Au₂CuAg₃In₈ (P1, triclinic) by r²SCAN => mean separation ⟨d⟩ between copper and its 10 closest neighbors 2.832 Å
PuNiGa (P31m, trigonal), Ca-for-Pu substitution, substituted fraction x = 1/9 by GGA-PBEsol (remark: not the ground state) => energy of substitution 0.44 eV
Cr₂As(001) surface (P4/nmm, tetragonal), t_film = 12.4 Å by TASK => total magnetic moment per atom 1.63 μB per atom
MoReS₄ (Cm, monoclinic), nanosheet, 1L nanosheet by HSE06+D3(BJ) => calculated lowest direct band-gap energy E_dir 1.282 eV
fergusonite LuNbO4 (C2/c), (010) surface, 10.8 Å film by HSE06 => calculated lowest direct band-gap energy E_dir 5.108 eV
Sc₃Zr₅N₈ (R-3m, rhombohedral) by HSEsol => D(E) averaged from about 0.4 eV below to about 0.4 eV above EF 0.227 states/eV per atom
YIrZn (P31m), Sc substituting for Y, 1 in 9 by HSE12 => D(E) averaged from about 0.4 eV below to about 0.4 eV above EF 0.355 states/eV per atom
CsKAcBiTe4 (P2/m) by MACE-MPA-0 (machine-learned potential) => B0 24 GPa
ScGe3 (Cmcm), neutral Sc vacancy, 32-atom cell by GGA-PBEsol => D(E) averaged from about 0.4 eV below to about 0.4 eV above EF 0.396 states/eV per atom
ZrRuIrAl(110) surface (F-43m, cubic), t_film = 4.4 Å by PET-OMat-S+D3(BJ) (machine-learned potential) => specific surface energy 2.57 J m-2
Hf3TaMn4 (P4/mmm), (110) surface, 6.6 Å film by r²SCAN => total magnetic moment per atom 1.01 μB per atom
MgVN₂(10-10) surface (R-3m, rhombohedral), t_film = 5.8 Å by r²SCAN => D(E) averaged from about 0.2 eV below to about 0.2 eV above EF 0.131 states/eV per atom, spin polarisation in the vicinity of the Fermi level 79.81 %, maximum local spin moment 1.577 μB
Ni₆Sb (P4/mmm, tetragonal), neutral Ni on the Sb site, supercell size: 28 atoms by PBEsol+DMFT => highest long-lived on-site d-electron moment in the paramagnetic (PM) phase 0.743 μB, largest instantaneous d-electron local moment 1.066 μB
Ta₆Ga₅ (P6₃/mmc, hexagonal), Al-for-Ga substitution (next to 8 Ta), substituted fraction x = 1/20 by GGA-PBEsol => D(E) averaged from about 0.4 eV below to about 0.4 eV above EF 0.440 states/eV per atom
ZrNbCAs (P-3m1), (11-20) surface, 6.7 Å film by r²SCAN (remark: doubtful: the differences between the cells may be largely numerical noise or rounding) => workfunction 3.96 eV
ScPd₅Ag₂(100) surface (I4/mmm, tetragonal), t_film = 8.0 Å by GGA-PBEsol => specific surface energy 1.68 J m-2
ZrSe₃ (P2₁/m, monoclinic) by HSE06+D3 => unit-cell parameter a 5.401 Å, lattice parameter b 3.747 Å, c lattice constant 9.649 Å, density ρ 5.626 g/cm³, average distance from each atom to its closest neighbor 2.527 Å, mean separation ⟨d⟩ between zirconium and its 8 closest neighbors 2.767 Å [experiment: a = 5.415, b = 3.753 Å (monoclinic quasi-1D ZrSe3, 300 K, powder XRD, on the paper's own axes)]
Ni₄Au₂Sn₇(001) surface (C2/m, monoclinic), t_film = 8.2 Å by optPBE-vdW => D(E) averaged from about 0.2 eV below to about 0.2 eV above EF 0.628 states/eV per atom
Sr₂Pd₄ZnSi₃ (P-4m2, tetragonal) by r2SCAN-L => D(E) averaged from about 0.4 eV below to about 0.4 eV above EF 0.501 states/eV per atom
Ca₄MgCdP₂As₂ (Cm, monoclinic) by GGA-PBEsol => hole effective mass mh* harmonically averaged over directions 0.540 m_0, shear modulus (VRH average) 31.71 GPa, Young's modulus (Voigt–Reuss–Hill average) 78.70 GPa, highest phonon frequency at q = 0 for the cell used in the calculation 350.2 cm^-1, E_mix (ref. Ca₂MgPAs and Ca₂CdPAs, both Cmc21) 0.251 meV per atom, Poisson's ratio (Hill) 0.241
Au5Ag3In6Sn2 (Pmm2) by r2SCAN+SOC => D(E) averaged from about 0.4 eV below to about 0.4 eV above EF 0.311 states/eV per atom
CsAlH2 (Cmcm) by HSE06 => formation energy per atom -0.22 eV/atom
MnMo₅Ru₂C₄N₄ (P3m1, trigonal), short dopant–dopant distance by r2SCAN+SOC => D(E) averaged from about 0.4 eV below to about 0.4 eV above EF 0.528 states/eV per atom
Zr3ZnO (Cmcm) by r²SCAN => unit-cell parameter a 3.405 Å, lattice parameter b 11.23 Å, c lattice constant 8.856 Å, density ρ 6.963 g/cm³, average distance from each atom to its closest neighbor 2.385 Å, minimum atomic pair distance r_min 2.282 Å